Relaxed structures from a DFT study of Cd on Pb's site in Pb2ZrTiO6 (R3m)

They can include metastable forms and reference structures, such as a clean host or a free molecule. Learned potentials proposed many of the starting structures, and made any amorphous part.

A periodic cell (CdO36Pb11Ti6Zr6), relaxed in r2SCAN with forces of up to 0.20 eV/Å left:
60
Lattice="5.7339 -6.621 -4.7477 -2.867 8.2762 -4.7477 5.7339 6.621 4.7477" pbc="T T T"
O 4.039 2.554 -7.672
Ti 2.891 1.666 -6.265
O 5.581 -1.738 -5.258
O 4.33 0.905 -5.334
O 2.698 3.285 -5.282
O 4.408 5.658 -5.281
O 1.502 5.902 -5.336
O 7.296 6.008 -5.338
Pb 0.096 3.316 -4.853
Pb 2.924 -1.589 -4.837
Pb 5.813 3.321 -4.822
Cd 8.327 8.302 -4.673
Zr 5.781 -0.004 -3.896
Zr 2.907 4.976 -3.891
Zr 8.648 4.984 -3.9
O 3.072 -3.192 -2.923
O 4.163 -0.736 -2.881
O 5.828 1.761 -2.904
O 1.237 4.249 -2.882
O 6.977 4.248 -2.917
O 2.906 6.724 -2.873
O 8.603 6.753 -2.921
O 1.356 8.907 -2.889
O 4.07 9.2 -2.883
O 7.189 -1.013 -2.841
O 4.264 3.958 -2.816
O 7.039 8.941 -2.761
Pb 5.637 -3.247 -2.49
Pb 3.003 1.671 -2.487
Pb 8.737 1.697 -2.47
Pb 5.878 6.637 -2.493
Pb 0.147 6.654 -2.501
Ti 2.817 -1.645 -1.505
Ti 8.579 -1.624 -1.496
Ti 0.064 3.298 -1.521
Ti 5.772 3.322 -1.521
Ti 2.902 8.284 -1.522
O 2.732 -0.011 -0.572
O 4.428 2.333 -0.553
O 1.577 2.646 -0.614
O 7.288 2.614 -0.614
O 1.474 7.329 -0.587
O 7.245 7.293 -0.563
O 4.331 7.573 -0.56
O 2.653 9.936 -0.572
O 8.476 -0.032 -0.512
O 10.264 2.103 -0.546
O 5.597 4.934 -0.532
O 4.426 12.249 -0.53
Pb 5.643 0.024 -0.082
Pb 2.934 4.958 -0.074
Zr 2.777 1.637 0.844
Zr 8.55 1.664 0.866
Zr 5.771 6.625 0.866
O 5.881 8.397 1.827
O 3.068 3.396 1.858
O 7.17 5.602 1.912
O 4.169 5.897 1.892
O 4.229 10.546 1.97
Pb 5.606 3.348 2.262

A periodic cell (CdO36Pb11Ti6Zr6, charge +2), relaxed in r2SCAN with forces of up to 0.24 eV/Å left:
60
Lattice="5.7339 -6.621 -4.7477 -2.867 8.2762 -4.7477 5.7339 6.621 4.7477" pbc="T T T"
O 3.626 -0.003 -7.637
O 4.026 2.719 -7.585
Ti 2.88 1.741 -6.231
O 5.453 -1.627 -5.336
O 4.481 1.05 -5.335
O 4.445 5.666 -5.259
O 1.519 6.015 -5.314
O 2.658 3.294 -5.226
O 7.376 6.193 -5.177
Pb 0.031 3.378 -4.854
Pb 5.733 3.305 -4.826
Cd -2.737 8.096 -4.685
Zr 8.658 4.876 -3.924
Zr 2.92 5.035 -3.874
Zr 5.722 -0.005 -3.818
O 3.094 -3.263 -2.878
O 7.174 -1.042 -2.853
O 0.362 1.824 -2.877
O 5.936 1.768 -2.852
O 7.025 4.323 -2.851
O 1.068 4.702 -2.885
O 3.178 6.751 -2.855
O 1.091 8.474 -2.924
O 7.201 8.714 -2.917
O 4.044 9.26 -2.862
O 4.112 -0.686 -2.823
O 4.237 3.959 -2.79
Pb 5.776 -3.223 -2.495
Pb 2.867 1.601 -2.469
Pb 8.555 1.62 -2.487
Pb 5.788 6.514 -2.519
Pb 0.023 6.601 -2.247
Ti 2.856 -1.676 -1.515
Ti 8.683 -1.625 -1.463
Ti -0.05 3.236 -1.495
Ti 5.726 3.291 -1.461
Ti 2.954 8.236 -1.509
O 2.384 -0.01 -0.597
O 8.35 0.004 -0.555
O 1.537 2.746 -0.558
O 1.518 7.179 -0.616
O 7.329 7.272 -0.591
O 2.584 9.904 -0.599
O 4.439 12.14 -0.619
O 10.195 2.241 -0.539
O 4.431 2.279 -0.472
O 7.26 2.643 -0.533
O 5.57 4.953 -0.52
O 4.352 7.645 -0.486
Pb 5.751 -0.002 -0.12
Pb 8.564 4.923 -0.121
Pb 2.892 4.954 -0.062
Zr 8.654 1.586 0.882
Zr 2.774 1.658 0.864
Zr 5.771 6.638 0.871
O 7.146 5.533 1.847
O 4.172 5.945 1.928
O 4.253 10.382 1.859
O 3.105 3.35 1.966
Pb 5.805 3.339 2.192

A periodic cell (CdO36Pb11Ti6Zr6, charge -2), relaxed in r2SCAN with forces of up to 0.27 eV/Å left:
60
Lattice="5.7339 -6.621 -4.7477 -2.867 8.2762 -4.7477 5.7339 6.621 4.7477" pbc="T T T"
O 4.232 2.458 -7.32
Ti 2.895 1.684 -6.224
O 5.619 -1.588 -5.387
O 4.328 5.646 -5.352
O 7.072 5.646 -5.33
O 1.519 5.808 -5.35
O 4.13 0.799 -5.065
O 2.664 3.225 -5.111
Pb 2.982 -1.522 -4.912
Pb 0.122 3.31 -4.904
Pb 5.86 3.461 -4.909
Zr 8.646 5.15 -3.968
Zr 5.821 0.033 -3.942
Zr 2.929 4.973 -3.926
O 4.333 -0.99 -2.914
O 7.196 -1.046 -2.878
O 7.099 4.027 -2.905
O 1.228 4.287 -2.895
O 2.738 6.74 -2.881
O 1.476 9.146 -2.938
O 4.195 9.072 -2.853
O 5.654 1.668 -2.768
O 4.332 4.031 -2.831
O 7.097 8.985 -2.668
Pb 3.148 1.675 -2.598
Pb 8.668 2.01 -2.559
O 8.484 6.619 -2.622
Pb 5.673 -3.118 -2.53
Pb 0.245 6.55 -2.54
Pb 5.935 6.752 -2.41
Ti 2.857 -1.723 -1.576
Ti 0.017 3.344 -1.559
Ti 8.571 -1.592 -1.542
Ti 5.781 3.351 -1.488
Ti 2.956 8.282 -1.515
O 3.087 -0.014 -0.61
O 10.018 2.55 -0.571
O 1.447 2.675 -0.558
O 1.394 7.478 -0.6
O 2.764 9.918 -0.572
O 8.522 -0.088 -0.509
O 4.324 2.519 -0.527
O 7.172 2.498 -0.547
O 5.683 4.958 -0.51
O 7.067 7.402 -0.474
O 4.267 7.478 -0.507
O 4.469 12.359 -0.459
Pb 5.612 0.062 -0.118
Pb 2.997 4.811 -0.104
Zr 2.625 1.512 0.775
Zr 8.658 1.632 0.839
Zr 5.779 6.617 0.986
O 2.961 3.308 1.782
O 8.698 3.346 1.925
O 4.179 5.68 1.883
O 7.349 5.733 1.891
O 5.724 8.445 1.871
O 4.218 10.64 1.87
Pb 5.41 3.103 2.112
Cd 5.708 6.648 4.396

A periodic cell (CdO36Pb11Ti6Zr6, charge -1, atomic moments summing to 0.6 μB), relaxed in r2SCAN with forces of up to 0.19 eV/Å left:
60
Lattice="5.7339 -6.621 -4.7477 -2.867 8.2762 -4.7477 5.7339 6.621 4.7477" pbc="T T T"
O 4.19 2.417 -7.487
Ti 2.9 1.676 -6.26
O 5.648 -1.634 -5.357
O 4.322 5.709 -5.332
O 7.108 5.69 -5.315
O 1.478 5.832 -5.334
O 4.151 0.785 -5.168
O 2.695 3.264 -5.218
Pb 2.998 -1.519 -4.889
Pb 0.146 3.271 -4.876
Pb 5.851 3.425 -4.867
Zr 5.823 0.023 -3.926
Zr 2.923 4.97 -3.927
Zr 8.647 5.054 -3.94
O 7.231 -0.998 -2.871
O 4.314 -0.949 -2.907
O 7.083 4.026 -2.909
O 1.25 4.226 -2.894
O 2.729 6.726 -2.879
O 1.505 9.136 -2.92
O 5.646 1.695 -2.818
O 4.336 4.046 -2.843
O 4.209 9.035 -2.841
O 7.144 8.988 -2.817
O 8.461 6.655 -2.744
Pb 5.634 -3.126 -2.505
Pb 3.12 1.655 -2.54
Pb 8.712 1.909 -2.518
Pb 0.216 6.525 -2.524
Pb 5.905 6.756 -2.463
Ti 2.817 -1.683 -1.543
Ti 8.589 -1.594 -1.525
Ti 0.035 3.306 -1.536
Ti 5.778 3.351 -1.512
Ti 2.93 8.267 -1.511
O 3.036 0.015 -0.603
O 7.178 2.486 -0.569
O 10.065 2.453 -0.551
O 1.454 2.591 -0.557
O 1.382 7.469 -0.605
O 2.77 9.913 -0.569
O 8.617 -0.062 -0.515
O 4.331 2.514 -0.54
O 5.7 4.959 -0.534
O 4.246 7.452 -0.506
O 7.069 7.459 -0.535
O 4.393 12.417 -0.47
Pb 5.611 0.036 -0.098
Cd 11.268 0.073 -0.072
Pb 3.002 4.86 -0.086
Zr 2.721 1.569 0.811
Zr 8.576 1.686 0.856
Zr 5.782 6.607 0.93
O 2.986 3.342 1.82
O 8.685 3.381 1.926
O 4.226 5.697 1.893
O 7.34 5.762 1.877
O 5.719 8.413 1.864
O 4.24 10.623 1.914
Pb 5.449 3.167 2.184

A periodic cell (CdO36Pb11Ti6Zr6), relaxed in r2SCAN with forces of up to 0.14 eV/Å left:
60
Lattice="5.7339 -6.621 -4.7477 -2.867 8.2762 -4.7477 5.7339 6.621 4.7477" pbc="T T T"
O 3.041 0.103 -7.621
O 4.138 2.6 -7.631
Ti 2.857 1.664 -6.258
O 5.557 -1.668 -5.269
O 4.374 0.992 -5.313
O 2.704 3.324 -5.348
O 7.251 5.936 -5.334
O 1.52 5.955 -5.333
O 4.417 5.637 -5.248
Pb 2.94 -1.589 -4.824
Pb 5.652 3.314 -4.815
Zr 5.774 0.02 -3.87
Zr 2.813 4.931 -3.876
Zr 8.551 4.967 -3.877
O 3.126 -3.148 -2.898
O 4.018 -0.471 -2.89
O 5.95 1.76 -2.85
O 4.109 3.693 -2.881
O 1.172 4.3 -2.88
O 6.895 4.293 -2.89
O 3.069 6.673 -2.852
O 1.437 8.892 -2.855
O 7.167 8.924 -2.861
O 4.163 9.202 -2.873
O 7.124 -1.032 -2.807
Pb 5.746 -3.333 -2.466
Pb 8.716 1.647 -2.483
Pb -0.04 6.637 -2.48
Pb 5.701 6.682 -2.479
Cd 3.175 1.628 -2.352
Ti 2.837 -1.647 -1.494
Ti 8.587 -1.65 -1.491
Ti 0.064 3.304 -1.515
Ti 5.795 3.3 -1.494
Ti 2.85 8.288 -1.504
O 10.161 2.328 -0.561
O 1.563 2.615 -0.627
O 5.511 4.971 -0.591
O 4.367 7.602 -0.555
O 2.73 9.928 -0.559
O 2.705 -0.007 -0.536
O 8.46 -0.003 -0.542
O 4.471 2.32 -0.493
O 7.272 2.678 -0.548
O 1.526 7.318 -0.541
O 7.26 7.324 -0.545
O 4.399 12.292 -0.535
Pb 0.025 0.023 -0.085
Pb 5.759 -0.019 -0.055
Pb 2.925 4.98 -0.075
Pb 5.647 9.924 -0.064
Zr 2.887 1.656 0.846
Zr 8.624 1.693 0.864
Zr 5.774 6.624 0.871
O 3.04 3.415 1.868
O 7.112 5.539 1.902
O 4.118 5.917 1.865
O 5.876 8.389 1.856
O 4.226 10.556 1.891
Pb 5.687 3.338 2.263

A periodic cell (CdO36Pb11Ti6Zr6, charge +2), relaxed in r2SCAN with forces of up to 0.11 eV/Å left:
60
Lattice="5.7339 -6.621 -4.7477 -2.867 8.2762 -4.7477 5.7339 6.621 4.7477" pbc="T T T"
O 3.033 0.097 -7.613
O 4.215 2.564 -7.639
Ti 2.897 1.72 -6.238
O 4.409 0.952 -5.36
O 2.968 3.378 -5.356
O 5.632 -1.603 -5.257
O 7.226 5.86 -5.292
O 1.391 5.93 -5.241
O 4.391 5.862 -5.183
Pb 5.861 3.076 -5.092
Pb 2.952 -1.574 -4.794
Zr 2.821 5.099 -4.162
Zr 5.788 0.009 -3.903
Zr 8.548 4.924 -3.862
O 4.079 -0.644 -2.91
O 5.489 1.918 -2.879
O -1.23 4.202 -2.89
O 4.229 9.114 -2.871
O 1.41 4.092 -2.816
O 6.946 4.185 -2.848
O 7.235 8.982 -2.786
Pb 6.073 -3.426 -2.745
O 7.12 -0.776 -2.663
O 3.015 6.639 -2.749
O 1.494 9.09 -2.716
O 2.813 3.632 -2.595
Pb 8.773 1.428 -2.55
Pb -0.216 6.505 -2.54
Pb 5.8 6.725 -2.474
Cd 3.177 1.428 -2.437
Ti 2.881 8.189 -1.582
Ti 2.832 -1.661 -1.531
Ti 8.713 -1.678 -1.537
Ti -0.028 3.249 -1.456
Ti 5.89 3.26 -1.471
O 5.53 5 -0.657
O 2.738 0.067 -0.59
O 8.551 0.033 -0.528
O 7.154 2.485 -0.489
O 10.024 2.503 -0.525
O 4.292 2.592 -0.529
O 7.298 7.409 -0.482
O 4.406 7.604 -0.545
O 2.978 9.983 -0.534
O 4.315 12.464 -0.534
O 1.359 2.622 -0.414
O 1.517 7.595 -0.389
Pb 3.011 4.79 -0.254
Pb 6.09 -0.006 -0.242
Pb 0.163 -0.073 -0.107
Pb 5.535 9.83 -0.139
Zr 2.992 1.603 0.798
Zr 5.783 6.62 0.849
Zr 8.707 1.671 0.911
O 2.8 3.432 1.926
O 8.628 3.442 1.918
O 7.165 5.665 1.894
O 4.148 5.876 1.901
O 5.685 8.373 1.929
Pb 5.878 3.205 2.275

A periodic cell (CdO36Pb11Ti6Zr6, charge +4), relaxed in r2SCAN with forces of up to 0.18 eV/Å left:
60
Lattice="5.7339 -6.621 -4.7477 -2.867 8.2762 -4.7477 5.7339 6.621 4.7477" pbc="T T T"
O 4.117 2.553 -7.668
O 3.063 0.131 -7.612
Ti 2.897 1.603 -6.186
O 2.63 3.29 -5.331
O 1.498 5.982 -5.267
O 4.287 0.918 -5.162
O 4.473 5.67 -5.168
O 7.448 6.354 -5.244
O 5.576 -1.854 -5.131
Pb 0.112 3.253 -4.903
Pb 5.778 3.229 -4.78
Pb 8.461 8.293 -4.586
Zr 5.733 -0.076 -3.856
Zr 2.864 4.914 -3.864
Zr 8.649 4.959 -3.903
O 0.21 1.839 -2.979
O 3.2 -3.251 -2.901
O 6.961 4.308 -2.926
O 1.399 8.782 -2.871
O 7.141 8.853 -2.911
O 7.155 -1.044 -2.76
O 5.979 1.707 -2.838
O 4.168 3.71 -2.841
O 1.185 4.274 -2.826
O 2.996 6.609 -2.776
O 4.147 9.154 -2.812
O 4.063 -0.488 -2.607
Cd 3.283 1.643 -2.58
Pb 8.571 1.57 -2.577
Pb 5.835 -3.446 -2.534
Pb 0.157 6.615 -2.51
Pb 5.715 6.596 -2.527
Ti 2.951 -1.887 -1.714
Ti -0.075 3.327 -1.623
Ti 8.528 -1.613 -1.512
Ti 5.748 3.278 -1.485
Ti 2.894 8.315 -1.509
O 1.779 1.031 -0.837
O 8.337 0.031 -0.561
O 10.347 1.964 -0.552
O 7.338 2.73 -0.563
O 5.566 4.928 -0.589
O 7.228 7.286 -0.59
O 4.445 2.25 -0.494
O 1.545 2.455 -0.549
O 1.484 7.268 -0.508
O 4.291 7.512 -0.516
O 2.679 9.956 -0.537
O 4.468 12.382 -0.528
Pb 8.51 5.007 -0.275
Pb 3.001 5.217 -0.212
Pb 5.741 -0.133 -0.149
Zr 8.507 1.589 0.807
Zr 5.784 6.668 0.908
Zr 3.009 1.758 0.984
O 4.149 5.879 1.849
O 7.184 5.539 1.879
O 3.087 3.355 2.112
O 4.169 10.565 2.1
Pb 5.726 3.56 2.269

A periodic cell (CdO36Pb11Ti6Zr6, charge -2), relaxed in r2SCAN with forces of up to 0.15 eV/Å left:
60
Lattice="5.7339 -6.621 -4.7477 -2.867 8.2762 -4.7477 5.7339 6.621 4.7477" pbc="T T T"
O 4.227 2.497 -7.642
Ti 2.894 1.656 -6.297
O 2.899 3.329 -5.369
O 5.63 -1.635 -5.277
O 4.367 0.891 -5.345
O 1.448 5.736 -5.261
O 4.319 5.807 -5.291
O 7.184 5.81 -5.341
Pb 5.78 3.306 -4.772
Pb 2.842 8.151 -4.749
Zr 2.861 4.831 -3.85
Zr 8.598 5.014 -3.896
Zr 5.659 0.03 -3.838
O 7.238 -0.899 -2.899
O 5.898 1.795 -2.857
O 2.865 6.652 -2.898
O 8.705 6.76 -2.907
O 4.195 9.005 -2.857
O 7.284 9.036 -2.907
O 4.262 -1.003 -2.791
O 1.249 4.155 -2.832
O 4.463 4.168 -2.827
O 7.101 4.189 -2.844
O 1.467 8.969 -2.845
Cd 2.866 1.63 -2.691
Pb 5.825 -3.318 -2.484
Pb 8.669 1.706 -2.479
Pb 0.044 6.66 -2.452
Pb 5.693 6.519 -2.432
Ti 2.922 -1.684 -1.477
Ti 8.597 -1.661 -1.528
Ti 0.015 3.333 -1.466
Ti 5.752 3.307 -1.47
Ti 2.863 8.278 -1.487
O 8.589 0.012 -0.615
O 1.463 7.358 -0.552
O 4.29 7.391 -0.557
O 7.178 7.438 -0.633
O 4.362 12.24 -0.566
O 9.99 2.531 -0.526
O 7.232 2.579 -0.527
O 5.767 4.997 -0.544
O 2.819 9.847 -0.489
O 2.831 -0.145 -0.429
O 1.315 2.5 -0.441
O 4.432 2.514 -0.433
Pb 0.089 0.103 -0.066
Pb 8.646 4.791 -0.065
Pb 2.926 5.106 -0.032
Pb 5.663 10.029 -0.032
Zr 2.917 1.685 0.783
Zr 8.596 1.591 0.873
Zr 5.883 6.696 0.893
O 4.269 5.718 1.827
O 8.618 3.329 1.891
O 2.856 3.391 1.895
O 5.567 8.383 1.94
O 4.313 10.696 1.891
O 7.166 5.55 1.953
Pb 5.773 3.493 2.215

A periodic cell (CdO36Pb11Ti6Zr6, charge -1, atomic moments summing to 0.6 μB), relaxed in r2SCAN with forces of up to 0.15 eV/Å left:
60
Lattice="5.7339 -6.621 -4.7477 -2.867 8.2762 -4.7477 5.7339 6.621 4.7477" pbc="T T T"
O 3.043 0.127 -7.64
O 4.159 2.587 -7.617
Ti 2.872 1.665 -6.258
O 5.555 -1.645 -5.295
O 4.368 0.961 -5.319
O 2.744 3.329 -5.34
O 4.388 5.691 -5.295
O 1.507 5.895 -5.302
O 7.243 5.918 -5.333
Pb 2.921 -1.69 -4.81
Pb 5.733 3.314 -4.793
Zr 5.732 0.016 -3.868
Zr 2.858 4.919 -3.867
Zr 8.595 4.99 -3.887
O 3.054 -3.225 -2.882
O 7.18 -0.998 -2.869
O 5.911 1.777 -2.874
O 4.323 3.981 -2.855
O 1.234 4.25 -2.858
O 7.006 4.267 -2.864
O 3.002 6.702 -2.884
O 1.437 8.927 -2.867
O 7.195 8.941 -2.884
O 4.147 9.167 -2.862
O 4.156 -0.757 -2.841
Pb 5.728 -3.308 -2.464
Cd 2.997 1.655 -2.476
Pb 8.703 1.68 -2.477
Pb 0.007 6.642 -2.464
Pb 5.719 6.586 -2.444
Ti 8.594 -1.651 -1.511
Ti 2.881 -1.641 -1.494
Ti 0.04 3.314 -1.494
Ti 5.753 3.303 -1.494
Ti 2.867 8.284 -1.501
O 8.487 0 -0.572
O 10.097 2.388 -0.554
O 5.595 4.979 -0.555
O 1.501 7.329 -0.561
O 7.227 7.343 -0.593
O 4.34 7.546 -0.556
O 4.395 12.252 -0.563
O 2.743 -0.057 -0.496
O 4.419 2.381 -0.527
O 1.451 2.608 -0.513
O 7.248 2.628 -0.548
O 2.728 9.913 -0.546
Pb 0.025 0.045 -0.058
Pb 2.931 5.022 -0.051
Pb 5.715 -0.03 -0.04
Pb 5.703 9.972 -0.046
Zr 2.88 1.675 0.83
Zr 8.598 1.643 0.863
Zr 5.813 6.652 0.882
O 3.042 3.422 1.866
O 7.157 5.56 1.913
O 4.168 5.89 1.855
O 5.776 8.396 1.893
O 4.272 10.6 1.882
Pb 5.729 3.353 2.269

A periodic cell (CdO36Pb11Ti6Zr6, charge +3, atomic moments summing to 0.9 μB), relaxed in r2SCAN with forces of up to 0.50 eV/Å left:
60
Lattice="5.7339 -6.621 -4.7477 -2.867 8.2762 -4.7477 5.7339 6.621 4.7477" pbc="T T T"
O 3.015 0.109 -7.603
O 4.239 2.564 -7.625
Ti 2.892 1.705 -6.229
O 4.429 0.941 -5.369
O 5.702 -1.604 -5.283
O 3.042 3.363 -5.287
O 1.405 5.94 -5.255
O 7.241 5.855 -5.314
O 4.41 5.905 -5.152
Pb 5.793 3.068 -5.111
Pb 2.953 -1.595 -4.786
Zr 2.832 5.128 -4.192
Zr 5.796 -0.003 -3.93
Zr 8.535 4.928 -3.856
O 4.094 -0.678 -2.932
O 5.453 1.918 -2.879
O -1.232 4.208 -2.883
O 4.242 9.053 -2.889
Pb 6.054 -3.471 -2.787
O 1.411 4.051 -2.838
O 6.944 4.18 -2.839
O 7.264 9.041 -2.755
O 2.992 6.582 -2.687
O 1.509 9.105 -2.704
O 7.122 -0.736 -2.641
Pb 8.754 1.429 -2.583
O 2.756 3.65 -2.556
Pb -0.229 6.503 -2.571
Pb 5.766 6.72 -2.479
Cd 3.188 1.399 -2.445
Ti 2.871 8.177 -1.594
Ti 2.829 -1.666 -1.535
Ti 8.721 -1.668 -1.528
Ti 5.886 3.253 -1.488
Ti -0.06 3.232 -1.44
O 5.493 5.009 -0.673
O 2.754 0.076 -0.599
O 8.598 0.049 -0.546
O 7.135 2.463 -0.498
O 4.268 2.616 -0.541
O 10.002 2.558 -0.483
O 7.313 7.417 -0.463
O 4.425 7.623 -0.543
O 3.048 10.001 -0.537
O 4.318 12.507 -0.509
O 1.336 2.606 -0.394
O 1.538 7.615 -0.365
Pb 6.11 0.009 -0.31
Pb 3.067 4.777 -0.192
Pb 5.486 9.818 -0.157
Pb 0.182 -0.081 -0.111
Zr 3.002 1.595 0.791
Zr 5.792 6.634 0.846
Zr 8.697 1.657 0.921
O 4.131 5.855 1.849
O 8.582 3.431 1.932
O 2.783 3.452 1.907
O 7.171 5.685 1.895
O 5.654 8.367 1.951
Pb 5.875 3.204 2.28

A periodic cell (CdO36Pb11Ti6Zr6, charge +4), relaxed in r2SCAN with forces of up to 0.22 eV/Å left:
60
Lattice="5.7339 -6.621 -4.7477 -2.867 8.2762 -4.7477 5.7339 6.621 4.7477" pbc="T T T"
O 3.125 0.06 -7.603
O 4.156 2.681 -7.573
Ti 2.888 1.648 -6.24
O 5.447 -1.718 -5.29
O 4.388 1.037 -5.262
O 2.608 3.314 -5.322
O 4.435 5.586 -5.27
O 1.53 6.002 -5.308
O 7.264 6.066 -5.323
Pb 5.737 3.239 -4.881
Zr 5.718 -0.062 -3.893
Zr 2.853 4.886 -3.851
Zr 8.525 4.945 -3.899
O 3.184 -3.153 -2.902
O 7.06 -1.218 -2.878
O 0.583 1.747 -2.864
O 6.452 1.673 -2.91
O 4.164 3.606 -2.88
O 1.106 4.356 -2.865
O 6.846 4.372 -2.892
O 3.12 6.676 -2.888
O 1.413 8.849 -2.904
O 7.161 8.866 -2.898
O 4.113 9.295 -2.864
O 4.006 -0.414 -2.838
Pb 5.699 -3.37 -2.462
Pb 0.028 6.683 -2.534
Pb 5.743 6.679 -2.504
Cd 2.907 1.603 -2.43
Pb 8.587 1.659 -2.27
Ti 8.526 -1.701 -1.492
Ti 2.834 -1.642 -1.47
Ti 0.107 3.291 -1.495
Ti 5.726 3.371 -1.505
Ti 2.858 8.268 -1.516
O 10.161 2.14 -0.667
O 8.234 0.045 -0.608
O 4.484 2.222 -0.601
O 7.357 2.725 -0.619
O 1.531 7.25 -0.611
O 7.257 7.282 -0.577
O 4.395 7.67 -0.571
O 2.573 9.959 -0.632
O 2.576 -0.014 -0.501
O 1.526 2.737 -0.479
O 5.493 4.924 -0.511
O 4.432 12.203 -0.513
Pb 0.048 -0.006 -0.068
Pb 5.713 -0.029 -0.091
Pb 8.594 5.004 -0.113
Pb 2.87 5.062 -0.119
Pb 5.718 9.906 -0.125
Zr 2.915 1.695 0.835
Zr 8.612 1.679 0.9
Zr 5.785 6.695 0.88
O 3.28 3.521 1.849
O 3.997 10.111 1.823
O 7.025 5.476 1.933
O 3.92 6.414 1.867
Pb 5.743 3.293 2.282

A periodic cell (CdO36Pb11Ti6Zr6, charge +2), relaxed in HSE06 with forces of up to 0.14 eV/Å left:
60
Lattice="5.7339 -6.621 -4.7477 -2.867 8.2762 -4.7477 5.7339 6.621 4.7477" pbc="T T T"
O 4.225 2.564 -7.654
Ti 2.883 1.733 -6.219
O 4.391 0.957 -5.367
O 2.966 3.382 -5.381
O 5.631 -1.6 -5.277
O 7.207 5.848 -5.307
O 1.37 5.919 -5.253
O 4.382 5.865 -5.202
Pb 5.871 3.063 -5.052
Pb 2.951 -1.574 -4.751
Zr 2.805 5.111 -4.17
Zr 5.79 -0.01 -3.888
Zr 8.545 4.921 -3.855
O 4.088 -0.637 -2.915
O 5.511 1.913 -2.882
O -1.254 4.203 -2.901
O 6.956 4.176 -2.854
O 8.743 6.714 -2.876
O 4.249 9.109 -2.883
O 1.427 4.076 -2.825
O 3.001 6.658 -2.78
O 7.255 9.001 -2.804
Pb 6.088 -3.442 -2.723
O 7.139 -0.77 -2.696
O 1.516 9.094 -2.744
O 2.796 3.635 -2.626
Pb 8.774 1.395 -2.522
Pb -0.241 6.502 -2.504
Cd 3.225 1.437 -2.396
Pb 5.81 6.73 -2.444
Pb 3.012 11.477 -2.441
Ti 2.873 8.179 -1.577
Ti 2.824 -1.656 -1.518
Ti 8.718 -1.688 -1.526
Ti 5.912 3.257 -1.46
Ti -0.032 3.245 -1.441
O 5.554 4.994 -0.662
O 2.754 0.067 -0.594
O 4.383 7.588 -0.561
O 2.967 9.982 -0.552
O 4.309 12.484 -0.558
O 8.562 0.027 -0.537
O 7.155 2.481 -0.501
O 10.032 2.505 -0.527
O 4.313 2.595 -0.527
O 7.265 7.445 -0.507
O 1.341 2.622 -0.431
O 1.498 7.6 -0.425
Pb 6.096 0.001 -0.191
Pb 3.029 4.779 -0.227
Pb 0.164 -0.069 -0.067
Pb 5.522 9.825 -0.1
Zr 3.01 1.597 0.805
Zr 8.721 1.679 0.92
Zr 5.777 6.621 0.863
O 2.796 3.425 1.912
O 8.606 3.455 1.898
O 7.178 5.697 1.88
O 4.154 5.866 1.893
O 5.653 8.373 1.912

A periodic cell (CdO36Pb11Ti6Zr6), relaxed in HSE06 with forces of up to 0.11 eV/Å left:
60
Lattice="5.7339 -6.621 -4.7477 -2.867 8.2762 -4.7477 5.7339 6.621 4.7477" pbc="T T T"
O 4.172 2.536 -7.652
Ti 2.86 1.659 -6.249
O 2.763 3.327 -5.367
O 1.479 5.893 -5.36
O 7.212 5.865 -5.36
O 5.624 -1.662 -5.294
O 4.334 0.936 -5.332
O 4.377 5.701 -5.275
Pb 2.928 -1.591 -4.761
Pb 5.665 3.299 -4.761
Pb 2.891 8.249 -4.74
Zr 5.781 0.008 -3.871
Zr 2.817 4.927 -3.864
Zr 8.547 4.979 -3.866
O 3.051 -3.158 -2.915
O 4.065 -0.541 -2.906
O 5.877 1.757 -2.872
O 4.138 3.748 -2.892
O 1.193 4.249 -2.901
O 6.931 4.228 -2.91
O 2.987 6.675 -2.875
O 8.684 6.73 -2.883
O 1.472 8.954 -2.872
O 7.202 8.993 -2.878
O 4.2 9.129 -2.889
O 7.177 -0.97 -2.836
Pb 5.733 -3.349 -2.422
Pb 8.716 1.654 -2.434
Pb -0.018 6.631 -2.436
Pb 5.706 6.695 -2.432
Cd 3.232 1.61 -2.315
Ti 8.576 -1.653 -1.477
Ti 2.837 -1.636 -1.482
Ti 0.071 3.303 -1.499
Ti 5.794 3.299 -1.48
Ti 2.852 8.297 -1.489
O 2.781 -0.003 -0.56
O 8.536 -0.01 -0.563
O 10.124 2.388 -0.582
O 1.522 2.564 -0.641
O 7.237 2.602 -0.575
O 5.596 4.973 -0.61
O 1.481 7.39 -0.568
O 7.222 7.387 -0.567
O 4.327 7.535 -0.576
O 2.794 9.928 -0.578
O 4.356 12.364 -0.561
O 4.435 2.386 -0.51
Pb 0.017 0.032 -0.03
Pb 2.936 4.967 -0.015
Pb 5.644 9.937 -0.004
Zr 2.888 1.655 0.853
Zr 8.62 1.686 0.869
Zr 5.771 6.633 0.879
O 2.971 3.412 1.85
O 4.166 5.848 1.849
O 5.804 8.392 1.84
O 7.157 5.607 1.879
O 4.249 10.616 1.866
Pb 5.686 3.37 2.306
